Calculated properties

Within r²SCAN, Sn3In (space group #225) (-0.8% uniaxial strain along [111]) is found to have a volume of 27.2 Å^3/atom.
TaSbS5 (space group #107) was studied in SevenNet-l3i5 (machine-learned potential), where its volume equals 37.8 Å^3/atom.
TiNbPb2O6 (space group #123) (+3% uniaxial strain along [110]) was studied in LDA, where its density of electronic states g(E) within roughly 0.2 eV on either side of the Fermi level equals 0.258 states/eV per atom and its largest local magnetic moment (spin contribution) equals 0.000 Bohr magnetons.
In experiments on PbS (Fm-3m), the volume is 26.15 Å³/atom (diffraction). Within AM05, galena (lead sulfide) (space group #225) is found to have a volume of 26.4 Å^3/atom.